Computed values

## zinc-blende CdSe (F-43m), Pb substituting for Cd, 1 in 16
HSE03 results
computed widest gap near the Fermi level: 1.111 eV
computed gap between filled and empty levels: 1.111 eV
measured: undoped CdSe (sphalerite, F-43m): band gap 1.7 eV (300 K, direct)

## Cd2SnO4 (#55), zirconium at the cadmium position, sublattice concentration 1/8
r2SCAN+D3(BJ)-ATM results
computed widest gap near the Fermi level: 1.094 eV
computed gap between filled and empty levels: 0.000 eV

## MgZn6O7 (#119), aluminum at the zinc position (site 1 of 3), with 16.7% aluminum
HSE06 hybrid DFT results
computed widest gap near the Fermi level: 1.455 eV
computed gap between filled and empty levels: 0.000 eV

## Cs2TeI4 (#139), neutral cesium vacancy, supercell size: 28 atoms
DFT-LDA results
computed widest gap near the Fermi level: 1.379 eV
computed gap between filled and empty levels: 0.000 eV

## ZrPt4S5Se5 (#8)
rev-vdW-DF2 results
computed widest gap near the Fermi level: 0.391 eV
computed gap between filled and empty levels: 0.391 eV

## BeZn3Te4 (#215), selenium at the tellurium position, sublattice concentration 1/16
GW (G0W0 from r2SCAN) results
computed widest gap near the Fermi level: 2.743 eV
computed gap between filled and empty levels: 2.743 eV

## Ga4GeSb2Te (#121), cadmium at the gallium position, sublattice concentration 1/16
HSE06 hybrid DFT results
computed widest gap near the Fermi level: 0.597 eV
computed gap between filled and empty levels: 0.000 eV

## InGa2AlAs4 (Pmm2), Pb substituting for In, 1 in 4
HSE06 hybrid DFT results
computed widest gap near the Fermi level: 0.566 eV
computed gap between filled and empty levels: 0.000 eV

## BaTeSe2 (#15), neutral selenium vacancy, supercell size: 32 atoms
HSE06 hybrid DFT results
computed widest gap near the Fermi level: 1.130 eV
computed gap between filled and empty levels: 1.130 eV

## Mg2RhBiO6 (#146), neutral bismuth antisite on the magnesium site (site 2 of 2), supercell size: 40 atoms
HSE06 hybrid DFT results
remark: doubtful: a missing or small moment may come from starting with too little spin, or none
computed widest gap near the Fermi level: 1.786 eV
computed gap between filled and empty levels: 0.000 eV

## chalcopyrite ZnSiAs2
DD-r2SCANH results
computed widest gap near the Fermi level: 1.794 eV
computed gap between filled and empty levels: 1.794 eV
measured: band gap 1.74 eV (experimental pseudodirect gap quoted from Landolt-Börnstein)

## Sc3In2GaN6 (#6)
DFT (PBEsol) results
remark: doubtful: it relaxed to a cell whose proportions differ from the given one's by over 8%
computed widest gap near the Fermi level: 0.841 eV
computed gap between filled and empty levels: 0.841 eV

## YCuTe2 (#10), silver at the copper position, with 25% silver
mBEEF results
computed widest gap near the Fermi level: 0.775 eV
computed gap between filled and empty levels: 0.775 eV
measured: undoped YCuTe2 (low-temperature trigonal, P-3m1): band gap 0.6 eV (ceramic)

## NaCuZrTe3 (#62), selenium at the tellurium position (next to 2 Na and 3 Zr), sublattice concentration 1/24
r2SCANh results
computed widest gap near the Fermi level: 0.653 eV
computed gap between filled and empty levels: 0.653 eV

## In4Al3AsSb6 (#8), neutral arsenic self-interstitial, supercell size: 42 atoms
PBE0-1/3 results
computed widest gap near the Fermi level: 1.114 eV
net spin moment of the cell: 1 μB
largest spin moment on one atom: 0.141 μB

## ordered Ge0.375Si0.625 (#10)
r2SCAN meta-GGA results
computed widest gap near the Fermi level: 0.637 eV
computed gap between filled and empty levels: 0.637 eV

## CaZnSbH (#156), neutral zinc vacancy, supercell size: 36 atoms
HSE06 hybrid DFT results
computed widest gap near the Fermi level: 1.403 eV
computed gap between filled and empty levels: 0.000 eV

## Na3AlF6 (P21/c), neutral F vacancy (site 3 of 3), 40-atom cell
DD-r2SCANH results
computed widest gap near the Fermi level: 7.973 eV
computed gap between filled and empty levels: 4.794 eV
net spin moment of the cell: 1 μB
largest spin moment on one atom: 0.056 μB

## ordered Cd0.4Zn0.6Se (#160)
r2SCAN+D3(BJ)-ATM results
computed widest gap near the Fermi level: 1.291 eV
computed gap between filled and empty levels: 1.291 eV

## WMo2S5Te (P3m1), neutral Mo-on-W antisite, 63-atom cell
ωB97X results
computed widest gap near the Fermi level: 4.039 eV
computed gap between filled and empty levels: 4.039 eV

## wurtzite AlN (#186)
HSE06 hybrid DFT results
computed widest gap near the Fermi level: 5.613 eV
computed gap between filled and empty levels: 5.613 eV
measured: band gap 6.2 eV (adamantine, 300 K)

## ZnGaAsS (#160), germanium at the gallium position, sublattice concentration 1/13
HSE06 hybrid DFT results
computed widest gap near the Fermi level: 1.705 eV
computed gap between filled and empty levels: 0.000 eV

## Ba2Ta2O7 (#63), neutral barium vacancy (6-fold site), supercell size: 44 atoms
HSE06 hybrid DFT results
computed widest gap near the Fermi level: 3.323 eV
computed gap between filled and empty levels: 0.000 eV
net spin moment of the cell: 2 μB
largest spin moment on one atom: 0.381 μB

## LiLa2FeO6 (#148), beryllium at the iron position, sublattice concentration 1/4
GW (G0W0 from r2SCAN) results
remark: not the ground state
computed widest gap near the Fermi level: 1.661 eV
computed gap between filled and empty levels: 1.661 eV

## Cd3SnSe4 (#121), gallium at the tin position, sublattice concentration 1/4
HSE06 hybrid DFT results
computed widest gap near the Fermi level: 0.455 eV
computed gap between filled and empty levels: 0.000 eV

## CsAgS3 (#15), bromine at the sulfur position (6-fold site), sublattice concentration 1/24
HSE06 hybrid DFT results
computed widest gap near the Fermi level: 2.189 eV
computed gap between filled and empty levels: 0.000 eV

## Mg2AgInS4 (#121)
rMS-RPBEl results
computed widest gap near the Fermi level: 2.132 eV
computed gap between filled and empty levels: 2.132 eV

## CdHg2SeTe2 (Cm), neutral Se vacancy, 36-atom cell
HSE06 hybrid DFT results
computed widest gap near the Fermi level: 1.157 eV
computed gap between filled and empty levels: 1.157 eV

## Tl3CoCl5 (I4/mcm)
B3PW91 results
computed widest gap near the Fermi level: 3.759 eV
computed gap between filled and empty levels: 3.759 eV
largest spin moment on one atom: 2.601 μB

## gurimite (Ba3V2O8)
DFT-LDA results
computed widest gap near the Fermi level: 3.791 eV
computed gap between filled and empty levels: 3.791 eV
measured: band gap 3.8 eV (powder, diffuse reflectance)

## ordered Sn0.1Ge0.3Si0.6 (#44), arsenic at the silicon position (site 1 of 6), sublattice concentration 1/18
HSE06 hybrid DFT results
computed widest gap near the Fermi level: 0.296 eV
computed gap between filled and empty levels: 0.000 eV

## ordered In0.75Ga0.25Se (#1), neutral gallium vacancy (site 1 of 2), supercell size: 32 atoms
HSE06+D3(BJ) results
computed widest gap near the Fermi level: 1.036 eV
computed gap between filled and empty levels: 0.000 eV